When hexagonal boron phosphide (BP) (P6_3/mmc, #194) is calculated with rev-vdW-DF2 (remark: doubtful), the elastic modulus C44 is 7.79 GPa and the ν_VRH is 0.227. When BP (F-43m) is measured, the Poisson's ratio is 0.19.

We ran DFT (LDA) on Ti2CoSi (F-43m) (+2% biaxial strain in the (001) plane) and found that its volume is 13.0 A^3/atom.

We ran PET-OMat-S (machine-learned potential) on monoclinic NaSb (P2_1/c, #14) (+3% uniaxial deformation along [100], cell otherwise fixed) and found that its elastic strain energy is 2.215 meV atom⁻¹ and its axial stress under uniaxial loading (tensile positive) is 0.724 GPa.

When monoclinic GeSiAs2O (Cc, #9) (lattice fixed to that of GeSiSb2O) is calculated with DFT (PBEsol), the m_h* (harmonic average over directions) is 0.768 m₀.

When CaF2-type cobalt disilicide (biaxial ε_∥ = +1%, (001) plane) is calculated with DFT (PBE), the computed bandgap energy is 0.00 eV.

We ran DFT (PBEsol) on stannite Cu2CdSnSe4 (I-42m) (-0.8% biaxial strain in the (001) plane) and found that its out-of-plane strain ε_⊥ for the (001) orientation is 1.086 %.

When 2H-silicon carbide (-0.5% strain applied along the [0001] axis) is calculated with DFT (r2SCAN), the m_h* (harmonic average over directions) is 0.768 m₀, the elastic strain energy is 0.479 meV atom⁻¹ and the axial stress under uniaxial loading (tensile positive) is -2.879 GPa. Experiment gives unstrained SiC (4H, P63mc) a hole mass of 1 m_e (density-of-states).

We ran DFT (PBEsol) on tetragonal Pb2HfSnO6 (I4/m, #87) (biaxial ε_∥ = +1.6%, (100) plane) and found that its elastic strain energy is 6.038 meV atom⁻¹ and its mean in-plane stress σ_∥ (positive = tensile) is 4.546 GPa.

We ran DFT (LDA) on trigonal GeC5 (P3m1, #156) and found that its CBM effective mass is 0.47 m₀.

When Pb2SiN2Cl2 (C2/m) (at 2 GPa) is calculated with hybrid DFT (HSE06), the computed bandgap energy is 3.33 eV.

When monoclinic lithium cuprate (Li2CuO2) (C2/c, #15) is calculated with DFT (LDA), the volume is 9.6 A^3/atom. When Li2CuO2 (Immm) is measured, the volume is 9.85 Å³/atom (diffraction).

We ran PBE0 on rhombohedral BTO (-1.5% strain applied along the [0001] axis) and found that its computed lowest direct band-gap energy E_dir is 4.719 eV. As measured, unstrained BaTiO3 (tetragonal, P4mm) has a smallest direct gap of 3.13 eV (single crystal, 298 K, from k^2 extrapolation, optical absorption edge).